* D03 Fe₃Ga: vdW-DF-cx spin moment of Fe 2.42 μB; vs experiment: ordered moment = 1.7 μB (for Fe)
* Fe₂B₂O₅ (space group P-1), on the r2SCAN+U structure: r2SCAN with its own U and V spin moment of Fe 3.46 μB
* magnetite (Fe₃O₄) (space group Fd-3m): optB86b-vdW spin moment of Fe 3.37 μB; vs experiment: ordered moment = 4 μB (powder, for Fe, 298 K, A (tetrahedral) site, room temperature uncertain)
* LaFeO₃ perovskite (space group Pnma): optB88-vdW spin moment of Fe 2.56 μB; vs experiment: ordered moment = 4.6 μB (orthorhombic perovskite, for Fe)
* orthorhombic perovskite TbFeO₃: r2SCAN+D3 (remark: 4f moments left out) spin moment of Fe 3.79 μB; vs experiment: ordered moment = 4.8 μB (for Fe, 1.5 K, neutron diffraction)
* BaFeSi₄O₁₀ (space group P4/ncc): vdW-DF-cx spin moment of Fe 3.32 μB
* kamiokite (Fe₂Mo₃O₈): BEEF-vdW spin moment of Fe 3.41 μB, spin moment of Mo 0.08 μB; vs experiment: ordered moment = 4.61 μB (hexagonal polar, for Fe, 1.7 K, neutron powder diffraction)
* FeAl2O4 (space group Fd-3m): revTPSS spin moment of Fe 3.17 μB
* double perovskite Cs₂NaFeCl₆ (space group Fm-3m): BLYP spin moment of Fe 3.85 μB; vs experiment: ordered moment = 3.4 μB (for Fe, 1.5 K, neutron powder diffraction)
* o-Fe₇C₃ (space group Pnma): r2SCANh spin moment of Fe 2.70 μB
* gamma′-Fe₄N (space group Pm-3m): r2SCAN spin moment of Fe 3.12 μB; vs experiment: ordered moment = 2 μB (for Fe, face-centre site next to N, approximate)
* kagome FeGe: revTPSS spin moment of Fe 1.54 μB; vs experiment: ordered moment = 1.7 μB (for Fe, roughly)